DFT results

formula	space group	case	observed	functional	remark	result
Sn6CuAu5	P-3m1, no. 164	(10-10) surface plane, thickness t = 7.5 Å	-	r2SCAN meta-GGA	-	work function 4.34 eV
BiTlSeTe	R3m, no. 160	(11-20) surface plane, thickness t = 6.6 Å	-	DFT (PBEsol)	-	calculated band gap 0.26 eV
beta-strontium disilicide	I41/amd, no. 141	(110) surface plane, thickness t = 6.2 Å	-	PBE+D3	-	work function 3.41 eV
SnPb2S3	Immm	(001) surface, 12.4 Å film	-	HSEsol	-	calculated smallest direct gap 1.086 eV
bcc indium metal	-	(001) surface plane, thickness t = 5.6 Å	In (tetragonal, In type, I4/mmm): work function = 4.08 eV	DFT-LDA	doubtful	work function 4.31 eV
SiC	C2	Sn substituting for C (site 2 of 3), 1 in 15	-	GFN1-xTB (tight binding)	-	density of states within about 0.4 eV of the Fermi level 0.088 states/eV per atom
Ni	-	(110) film, about 9 Å thick, with Co for the outermost Ni	-	DFT (PBE)	-	work function 4.37 eV
chalcopyrite zinc silicon diarsenide	-	Sb-on-Si substitution (SbSi), on 1 of 8 sublattice sites	-	DFT (PBEsol)	-	substitution energy 1.44 eV
Mg3HgS2Se2	Amm2, no. 38	-	-	r2SCANh	-	calculated band gap 2.40 eV
Ag2K2SiGeO6	C2, no. 5	-	-	PBE+D3(BJ)	doubtful: it includes the strain energy of another functional's geometry	formation energy -1.53 eV/atom
Sn2ZrPb3O9	Cm, no. 8	-	-	B3LYP	-	calculated band gap 4.72 eV
Zn6SeTe5	C2, no. 5	(100) surface plane, thickness t = 6.4 Å	-	Stillinger-Weber (force field)	-	surface energy 0.73 J/m2
Ta2NbSi6	C222	(001) surface, 19.7 Å film	-	DFT (PBE)	doubtful: it includes the strain energy of another functional's geometry	surface energy 2.44 J/m2
BN (boron nitride)	I-4m2, no. 119	neutral N vacancy (VN), 32-atom supercell at -2% (001) epitaxial strain	-	r2SCAN meta-GGA	-	net spin moment of the cell 1 μB; largest spin moment on one atom 0.052 μB
ordered GaSe0.875S0.125	-	neutral Se vacancy (VSe) (site 1 of 3) in a sheet, 32-atom supercell	-	PBE+D3	-	ionization energy 5.42 eV
ordered AlP0.5Sb0.5	R3m, no. 160	(11-20) surface plane, thickness t = 16.6 Å	-	LAK	-	ionization energy 4.91 eV
B2 RhY	-	(110) surface plane, thickness t = 19.1 Å	-	DFT (PBEsol)	-	density of states within about 0.2 eV of the Fermi level 0.613 states/eV per atom
SnGeS2Se2	C2/m, no. 12	2D sheet, 2 monolayers	-	HSE06@PBE	-	ionization energy 6.27 eV
Ge2NBr	Pmn21, no. 31	-	-	rev-vdW-DF2	-	lattice constant a 3.465 Å; lattice constant b 10.62 Å; lattice constant c 4.199 Å; density 5.140 g/cm³; mean distance to the nearest neighbour 2.177 Å; mean spacing of the layers 10.62 Å
WSeS (tungsten sulfide selenide)	P-3m1, no. 164	2D sheet, layer count 1	WSeS (alloy, P63/mmc): optical gap = 1.77 eV (1 layer, micro-photoluminescence peak)	LAK	-	calculated smallest direct gap 1.997 eV
HfZrTi2W8	P3m1	neutral Zr-on-Ti antisite (next to 1 Hf, 3 Ti and 12 W), 36-atom cell	-	DFT (PBE)	-	density of states within about 0.4 eV of the Fermi level 0.579 states/eV per atom
ordered Si0.25Ge0.75	P-4m2, no. 115	-	-	WC	-	elastic Debye temperature 385.2 K
NaLaO2 (sodium lanthanum oxide)	I41/amd, no. 141	(110) surface plane, thickness t = 6.8 Å	-	PBE+D3	-	ionization energy 3.60 eV
VSiC2	R3m, no. 160	(11-20) surface plane, thickness t = 9.3 Å	-	DFT (PBEsol)	-	surface energy 2.31 J/m2